Calculated properties

MgGeNAs in #156 (on the lattice of MgGeNSb) was studied in HSE06 hybrid DFT, where its calculated band-gap energy equals 1.5 eV.
Within DFT-LDA, hafnium titanium molybdenum nitride (Hf3Ti2MoN6) in #6 is found to have a density of states within about 0.4 eV of the Fermi energy of 0.373 states/eV per atom.
Within DFT (PBE), rhombohedral aluminium carbide (+3.6% biaxial strain in the (11-20) plane) (remark: without LO-TO splitting) is found to have a top zone-centre optical mode of 757 cm^-1. When Al4C3 (R-3m) is measured, the highest zone-centre phonon is 864 cm⁻¹ (the highest of six Raman-active modes, at room temperature, by Raman spectroscopy, on a powder).
magnesium cadmium manganese sulfide (MgCd2MnS4) in #6 (+1.8% shear strain between [100] and [001]) was studied in MACE-MPA-0 (machine-learned potential), where its E(ε) − E(0) equals 0.328 meV atom⁻¹ and its shear stress τ equals 0.240 GPa.
face-centered cubic elemental silver was studied in r2SCAN meta-GGA, where its volume per atom equals 17 Å³ per atom. Measurements on it find a volume of 16.87 Å³/atom (diffraction).
Within GLLB-SC, indium gallium nitride (InGa5N6) in #146 (+0.8% biaxial strain in the (11-20) plane) is found to have a harmonic mean of the directional hole effective masses of 0.373 m₀.
Within DFT-LDA, GeBi3SbS7 in #156 is found to have a volume per atom of 23 Å³ per atom.
antifluorite potassium selenide in #225 (-1.5% biaxial strain in the (001) plane) was studied in SevenNet-0 (machine-learned potential), where its E(ε) − E(0) equals 1.693 meV atom⁻¹ and its average in-plane normal stress (+ tensile, − compressive) equals -0.467 GPa.
Within DFT-LDA, PbSi4C3Ge2 in #160 (at 2 GPa) is found to have a density of states within about 0.2 eV of the Fermi energy of 0.161 states/eV per atom.
zirconium titanium oxide (ZrTi3O8) in #10 was studied in DFT (PBEsol), where its calculated band-gap energy equals 2.0 eV.
Within DFT-LDA, SnSi5C6 in #5 (at 15 GPa) is found to have a m_e* of 0.29 m₀.
Within DFT (PBE), YScTa2O8 in P2 (-1% uniaxial strain along [010]) is found to have a volume per atom of 12 Å³ per atom.
Within DFT (PBEsol), gallium niobium sulfide (GaNbS4) in #166 is found to have a formation energy from the elements of -0.5 eV/atom.
Within TPSS, zinc hafnium oxide (ZnHfO3) in #161 is found to have a harmonic mean of the directional hole effective masses of 2.673 m₀.
double perovskite MoNiBa2O6 in #225 (at 4 GPa) was studied in LDA+U, where its net spin moment equals 0.2 μB per atom.
Ga3AlAs2Sb2 in #1 was studied in PET-OMat-S (machine-learned potential), where its volume per atom equals 27 Å³ per atom.